Simulation summary

[optB88-vdW] TiCoPtCu (space group Pmmm), Au substituting for Pt, 1 in 8: density of states N(E) averaged over approximately EF ± 0.4 eV = 0.607 states/eV per atom
[DFT-r2SCAN] tetragonal Ca1 Pd6 Y1 (space group P4/mmm): density of states N(E) averaged over approximately EF ± 0.4 eV = 0.659 states/eV per atom
[DFT-r2SCAN] trigonal N2 Ti1 W1 (space group P3m1), neutral N-site vacancy (VN) (next to 4 W), supercell of 32 atoms: density of states N(E) averaged over approximately EF ± 0.4 eV = 0.486 states/eV per atom
[DFT-r2SCAN] tetragonal B1 In1 Ni1 Rh2 (space group P4/mmm), neutral In-on-Rh antisite defect (InRh), supercell of 30 atoms: density of states N(E) averaged over approximately EF ± 0.4 eV = 0.412 states/eV per atom
[OFR2] MgZr4Zn (space group P4/mmm), Ti substituting for Zr (next to 4 Mg and 8 Zr), 1 in 16: density of states N(E) averaged over approximately EF ± 0.4 eV = 0.969 states/eV per atom
[DFT-PBEsol] CoGaGe (space group P4/nmm), Mn substituting for Co, 1 in 8: density of states N(E) averaged over approximately EF ± 0.4 eV = 0.512 states/eV per atom, spin polarisation near the Fermi level = 3.09 %, net spin magnetization integrated over the cell = 1.577 μB, maximum spin magnetic moment on a single atom = 0.482 μB
[DFT-HSE06] tetragonal Ni6 Si1 V1 (space group P4/mmm) (remark: doubtful: the average over energy may be far from the value at the Fermi level itself, and can even change the other way): density of states N(E) averaged over approximately EF ± 0.4 eV = 0.501 states/eV per atom
[HSEsol] trigonal niobium monosulfide (NbS) (space group P3m1), Ag atom occupying a Nb lattice site (AgNb), site fraction 1/18: density of states N(E) averaged over approximately EF ± 0.4 eV = 0.439 states/eV per atom
[DFT-PBEsol] YNi3 (space group C2/m): density of states N(E) averaged over approximately EF ± 0.4 eV = 0.995 states/eV per atom, spin polarisation near the Fermi level = -5.21 %, maximum spin magnetic moment on a single atom = 0.074 μB [lab value: YNi3 (R-3m): ordered moment = 0.057 μB (for Ni, neutron diffraction)]
[r2SCAN+SOC] tetragonal As1 Pd1 Y1 (space group P4/nmm), Sb atom occupying an As lattice site (SbAs), site fraction 1/8: density of states N(E) averaged over approximately EF ± 0.4 eV = 0.117 states/eV per atom
[r2SCAN+SOC] cubic Cl6 Nb1 Rb2 (space group Fm3̄m), neutral Nb-site vacancy (VNb), supercell of 36 atoms: density of states N(E) averaged over approximately EF ± 0.4 eV = 0.530 states/eV per atom
[BEEF-vdW] orthorhombic iridium monoboride (IrB) (space group Cmcm), Mn atom occupying an Ir lattice site (MnIr), site fraction 1/16: density of states N(E) averaged over approximately EF ± 0.4 eV = 0.174 states/eV per atom
[DFT-HSE06] orthorhombic Ir1 Ru7 Si8 (space group Fmmm), neutral Si-site vacancy (VSi) (next to 2 Ir and 6 Ru), supercell of 32 atoms (remark: doubtful): density of states N(E) averaged over approximately EF ± 0.4 eV = 0.138 states/eV per atom
[DFT-PBEsol] orthorhombic S2 Se2 Sn1 Ti1 (space group Imm2), Sb atom occupying a Ti lattice site (SbTi), site fraction 1/6: density of states N(E) averaged over approximately EF ± 0.4 eV = 0.300 states/eV per atom
[DFT-PBEsol] orthorhombic Co6 Ir6 Mo3 Nb1 (space group Imm2): density of states N(E) averaged over approximately EF ± 0.4 eV = 0.795 states/eV per atom, spin polarisation near the Fermi level = 3.17 %, maximum spin magnetic moment on a single atom = 0.538 μB, mixing energy relative to Mo₂Ir₃Co₃ and Nb₂Ir₃Co₃ in the P6̄m2 structure = -0.767 meV/atom
[optPBE-vdW] Sc6Ge2PS3 (space group P-1): density of states N(E) averaged over approximately EF ± 0.4 eV = 0.266 states/eV per atom
[TM] ZrTi3C2 (space group P-3m1): density of states N(E) averaged over approximately EF ± 0.4 eV = 0.833 states/eV per atom
[r2SCAN+rVV10] trigonal Pt1 S1 Se1 (space group P3m1), neutral S-on-Se antisite defect (SSe) (site 1 of 3), supercell of 36 atoms: density of states N(E) averaged over approximately EF ± 0.4 eV = 0.076 states/eV per atom
[DFT-r2SCAN] Ni6AgIn4Bi (space group Imm2), Co substituting for Ni (site 1 of 2), 1 in 18: density of states N(E) averaged over approximately EF ± 0.4 eV = 0.544 states/eV per atom
[DFT-HSE06] CsCl-type RhIn, Sb atom occupying a Rh lattice site (SbRh), site fraction 1/16: density of states N(E) averaged over approximately EF ± 0.4 eV = 0.393 states/eV per atom
[r2SCAN+rVV10] tetragonal ordered Hf₀.₅Ti₁.₅Pd (space group P4mm): density of states N(E) averaged over approximately EF ± 0.4 eV = 0.681 states/eV per atom
[DFT-PBEsol] tetragonal Mg1 Mo1 Pt6 (space group P4/mmm), In atom occupying a Mg lattice site (InMg), site fraction 1/4: density of states N(E) averaged over approximately EF ± 0.4 eV = 0.696 states/eV per atom
[DFT-HSE06] TaNb3W5 (space group Imm2): density of states N(E) averaged over approximately EF ± 0.4 eV = 0.555 states/eV per atom, mixing energy relative to Nb₄W₅ and Ta₄W₅ in the I4/mmm structure = 0.170 meV/atom
[r2SCAN-L] hexagonal Ir3 La2 Ru1 (space group P6₃/mmc), In atom occupying an Ir lattice site (InIr), 5.56% In doping: density of states N(E) averaged over approximately EF ± 0.4 eV = 0.704 states/eV per atom
[HISS+SOC] TiV2WSi8 (space group P2), neutral V vacancy (10-fold site), 36-atom cell: density of states N(E) averaged over approximately EF ± 0.4 eV = 0.234 states/eV per atom
[v2-sregTM] tetragonal H2 Hf2 Pd1 (space group I4/mmm), neutral Pd-site vacancy (VPd), supercell of 25 atoms: density of states N(E) averaged over approximately EF ± 0.4 eV = 0.574 states/eV per atom
[OFR2] orthorhombic ordered Zr₀.₇₅Ti₀.₂₅N (space group Cmmm), neutral Zr-site vacancy (VZr) (site 1 of 2), supercell of 32 atoms: density of states N(E) averaged over approximately EF ± 0.4 eV = 0.336 states/eV per atom
[HSEsol] TiNbZn2 (space group P4/mmm), neutral Nb vacancy, 32-atom cell: density of states N(E) averaged over approximately EF ± 0.4 eV = 0.512 states/eV per atom
[DFT-PBEsol] triclinic Cr1 S4 V2 (space group P1̄), P atom occupying a S lattice site (P_S) (5-fold site), site fraction 1/16: density of states N(E) averaged over approximately EF ± 0.4 eV = 0.604 states/eV per atom, net spin magnetization integrated over the cell = 0.018 μB, maximum spin magnetic moment on a single atom = 2.100 μB
[DFT-PBEsol] orthorhombic Co2 Cu2 Fe2 Ge1 Sn3 (space group Pmm2): density of states N(E) averaged over approximately EF ± 0.4 eV = 0.805 states/eV per atom, spin polarisation near the Fermi level = -17.97 %, GH = 72.13 GPa, Young's modulus (Voigt–Reuss–Hill average) = 184.5 GPa, frequency of the highest optical mode at Γ in the computed cell = 301.8 cm^-1, maximum spin magnetic moment on a single atom = 1.469 μB
[r2SCAN+rVV10] tetragonal Ag1 Ni5 Te8 (space group I4̄m2), neutral Ni-site vacancy (VNi) (6-fold site), supercell of 28 atoms: density of states N(E) averaged over approximately EF ± 0.4 eV = 0.633 states/eV per atom
[DFT-PBEsol] inverse trirutile WV₂O₆, As atom occupying a vanadium lattice site (As_V), site fraction 1/8 (remark: doubtful: the cell isn't fully relaxed): density of states N(E) averaged over approximately EF ± 0.4 eV = 0.483 states/eV per atom, spin polarisation near the Fermi level = 56.72 %, net spin magnetization integrated over the cell = 13.62 μB, maximum spin magnetic moment on a single atom = 1.446 μB